Au3LaBa2O7 in Pmmm, No. 47
functional: BLYP
DOS near E_F (about ±0.4 eV): 0.203 states/eV per atom

WC-type CrC in P-6m2
functional: PBEsol
C13: 222.4 GPa
C33: 856.3 GPa
C44: 315.6 GPa
isotropically averaged Drude plasma energy: 4.073 eV
free-carrier plasma energy in the ab plane: 3.673 eV
ω_p ∥ c: 4.772 eV

AlNbTiC in P-3m1, No. 164, P-3m1 order with 17% unlike pairs
functional: r2SCAN
formation energy from the elements: -0.7 eV per atom

WTeO6 in P4cc, No. 103
functional: r2SCAN
remark: doubtful
hole effective mass (harmonic mean over directions): 1.670 m_e

WSiC2 in R3m, No. 160
functional: PBE
volume: 12 Å³ per atom

Cd5S2Se3 in C2/m, No. 12
functional: SevenNet-l3i5 (machine-learned potential)
volume: 23 Å³ per atom

Sn2OF2 in C2/m, No. 12, +0.5% biaxial strain in the (001) plane
functional: r2SCAN+rVV10
remark: doubtful: the k-points may have missed a band edge, or a crossing of bands
hole effective mass (harmonic mean over directions): 0.936 m_e

MoNbSe3Te in P3m1, No. 156, +2% biaxial strain in the (0001) plane
functional: LDA
DOS near E_F (about ±0.2 eV): 0.554 states/eV per atom

CdZnS2 in P3m1, on the lattice of CdZnSe2
functional: MACE-MPA-0 (machine-learned potential)
remark: without LO-TO splitting
top zone-centre optical mode: 244 cm-1

Ti2YKO6 in P4/mmm, No. 123
functional: AM05
effective mass of electrons: 0.56 m_e

SnCs2I6 in Fm-3m, No. 225, -1% biaxial strain in the (110) plane
functional: PBE
volume: 48 Å³ per atom
lab value: unstrained SnCs2I6 (Fm-3m): volume 43.67 Å³/atom (293 K, diffraction)

AlGa2As3 in P-4m2, No. 115, +1.5% biaxial strain in the (110) plane
functional: GFN1-xTB (tight binding)
volume: 24 Å³ per atom